formula  space group  system  functional  result  experiment
IrCo  R3̄m  -  DFT-PBEsol  lattice parameter a 2.635 angstrom; lattice constant c 12.42 angstrom; calculated density 16.76 g cm⁻³; ⟨dNN⟩ 2.568 angstrom; min. Co–1NN distance 2.568 angstrom; maximum first-shell bond length around cobalt 2.635 angstrom  -
Pt₂Ni₃Ge₂Si₃  P3m1  at 6 GPa  DFT-r2SCAN  lattice parameter a 3.619 angstrom; lattice constant c 12.82 angstrom; calculated density 9.086 g cm⁻³; ⟨dNN⟩ 2.366 angstrom; min. Si–1NN distance 2.317 angstrom; maximum first-shell bond length around silicon 2.597 angstrom  -
Ru5Ir  P-6m2  +1.6% uniaxial strain along [1-100]  DFT-PBEsol  lattice parameter a 2.726 angstrom; lattice constant c 12.74 angstrom; calculated density 14.26 g cm⁻³; ⟨dNN⟩ 2.623 angstrom; min. Ru–1NN distance 2.609 angstrom; maximum first-shell bond length around ruthenium 2.726 angstrom  -
BiSbSeTe2  Cm  -  PBE+D3(BJ)  lattice parameter a 15.19 angstrom; unit-cell parameter b 4.186 angstrom; lattice constant c 9.443 angstrom; calculated density 7.370 g cm⁻³; ⟨dNN⟩ 2.859 angstrom; conventional unit cell angle β 93.92 degrees  -
Pd₈Ge₃Si  Pmm2  at 8 GPa  DFT-r2SCAN  lattice parameter a 4.286 angstrom; unit-cell parameter b 5.517 angstrom; lattice constant c 7.183 angstrom; calculated density 10.73 g cm⁻³; ⟨dNN⟩ 2.503 angstrom; min. Pd–1NN distance 2.385 angstrom  -
TiTaW2Co12  Amm2  -1.5% biaxial strain in the (001) plane  DFT-PBEsol  lattice parameter a 4.948 angstrom; unit-cell parameter b 6.994 angstrom; lattice constant c 10.14 angstrom; calculated density 12.33 g cm⁻³; ⟨dNN⟩ 2.465 angstrom; min. Ti–1NN distance 2.472 angstrom  -
NaLaTi₂O₆  P4/mmm  -  DFT-r2SCAN  lattice parameter a 3.866 angstrom; lattice constant c 7.827 angstrom; calculated density 5.019 g cm⁻³; ⟨dNN⟩ 2.084 angstrom; closest interatomic contact involving titanium 1.878 angstrom  -
monoclinic GaAlO₃  -  +1.5% biaxial strain in the (001) plane  DFT-PBEsol  lattice parameter a 12.30 angstrom; unit-cell parameter b 3.045 angstrom; lattice constant c 5.675 angstrom; calculated density 4.654 g cm⁻³; ⟨dNN⟩ 1.815 angstrom; min. Ga–1NN distance 1.944 angstrom  -
HfMoCN  P3m1  -1.2% biaxial strain in the (0001) plane  DFT-r2SCAN  lattice parameter a 3.079 angstrom; lattice constant c 5.560 angstrom; calculated density 10.93 g cm⁻³; ⟨dNN⟩ 2.192 angstrom; min. N–1NN distance 2.210 angstrom; maximum first-shell bond length around nitrogen 2.327 angstrom  -
GdO  R3m  -  DFT-PBEsol  lattice parameter a 3.753 angstrom; lattice constant c 9.218 angstrom; calculated density 7.678 g cm⁻³; ⟨dNN⟩ 2.296 angstrom  -
MoReTe₄  Cm  -0.5% uniaxial strain along [010]  PBE+D3(BJ)  lattice parameter a 14.28 angstrom; unit-cell parameter b 3.372 angstrom; lattice constant c 6.199 angstrom; calculated density 8.960 g cm⁻³; ⟨dNN⟩ 2.691 angstrom; min. Re–1NN distance 2.654 angstrom  -
K₃MoBr₆  Fm3̄m  -  DFT-r2SCAN  lattice parameter a 11.29 angstrom; calculated density 3.195 g cm⁻³; ⟨dNN⟩ 2.920 angstrom  -
TiSi₂O₆  C2  -0.75% biaxial strain in the (001) plane  DFT-PBE  lattice parameter a 9.408 angstrom; unit-cell parameter b 5.021 angstrom; lattice constant c 5.783 angstrom; calculated density 2.432 g cm⁻³; ⟨dNN⟩ 1.653 angstrom; min. O–1NN distance 1.631 angstrom  -
In₄GaBi₅  R3m  +1.5% biaxial strain in the (0001) plane  DFT-PBE  lattice parameter a 4.864 angstrom; lattice constant c 58.04 angstrom; calculated density 6.595 g cm⁻³; ⟨dNN⟩ 2.929 angstrom; min. Bi–1NN distance 2.804 angstrom; maximum first-shell bond length around bismuth 2.974 angstrom  -
α-B  -  +0.75% uniaxial strain along [1-100]  DFT-r2SCAN  lattice parameter a 4.925 angstrom; lattice constant c 12.51 angstrom; calculated density 2.470 g cm⁻³; ⟨dNN⟩ 1.721 angstrom; min. B–1NN distance 1.668 angstrom; maximum first-shell bond length around boron 2.034 angstrom  unstrained B (black): density 2.34 g/cm³; unstrained B (α-rhombohedral, R-3m): a = 4.908, c = 12.567 Å (hexagonal cell)
BaSrTi2O6  P4/mmm  +1.5% uniaxial strain along [001]  DFT-PBE  lattice parameter a 3.968 angstrom; lattice constant c 8.080 angstrom; calculated density 5.440 g cm⁻³; ⟨dNN⟩ 2.153 angstrom; min. Ba–1NN distance 2.806 angstrom; maximum first-shell bond length around barium 2.876 angstrom  -
AgCu₅Al₂  R3̄m  -  DFT-PBEsol  lattice parameter a 4.165 angstrom; lattice constant c 20.51 angstrom; calculated density 7.753 g cm⁻³; ⟨dNN⟩ 2.489 angstrom  -
Zn2SiO4  I-42d  +1.5% biaxial strain in the (001) plane  DFT-r2SCAN  lattice parameter a 7.129 angstrom; lattice constant c 6.322 angstrom; calculated density 4.606 g cm⁻³; ⟨dNN⟩ 1.736 angstrom; min. Si–1NN distance 1.641 angstrom; maximum first-shell bond length around silicon 1.641 angstrom  unstrained Zn2SiO4 (I-42d): a = 7.007, c = 6.464 Å (diffraction structure refinement); unstrained Zn2SiO4 (willemite, R-3): density 3.9 g/cm³
Al2PAs  P3m1  at 1.5 GPa  DFT-PBE  lattice parameter a 3.939 angstrom; lattice constant c 12.94 angstrom; calculated density 3.054 g cm⁻³; ⟨dNN⟩ 2.402 angstrom; min. P–1NN distance 2.378 angstrom; maximum first-shell bond length around phosphorus 2.397 angstrom  -
Bi₂SbSe₃  P3̄m1  -  DFT-r2SCAN  lattice parameter a 4.544 angstrom; lattice constant c 9.161 angstrom; calculated density 7.873 g cm⁻³; ⟨dNN⟩ 3.025 angstrom  -
Cd7S5Se2  R3m  -1.5% biaxial strain in the (0001) plane  DFT-PBE  lattice parameter a 4.186 angstrom; lattice constant c 73.86 angstrom; calculated density 4.913 g cm⁻³; ⟨dNN⟩ 2.580 angstrom; min. Cd–1NN distance 2.558 angstrom; maximum first-shell bond length around cadmium 2.675 angstrom  -
KPb2AsF2  P-6m2  at 2 GPa  DFT-PBEsol  lattice parameter a 3.867 angstrom; lattice constant c 10.15 angstrom; calculated density 7.152 g cm⁻³; ⟨dNN⟩ 2.781 angstrom  -
In₂SbAs  P4̄m2  -  DFT-PBE  lattice parameter a 4.540 angstrom; lattice constant c 6.408 angstrom; calculated density 5.360 g cm⁻³; ⟨dNN⟩ 2.749 angstrom; min. Sb–1NN distance 2.840 angstrom; maximum first-shell bond length around antimony 2.840 angstrom  -
Nb₂CuAl  Pmmm  -  DFT-r2SCAN  lattice parameter a 2.835 angstrom; unit-cell parameter b 4.010 angstrom; lattice constant c 5.542 angstrom; calculated density 7.284 g cm⁻³; ⟨dNN⟩ 2.748 angstrom; min. Cu–1NN distance 2.771 angstrom  -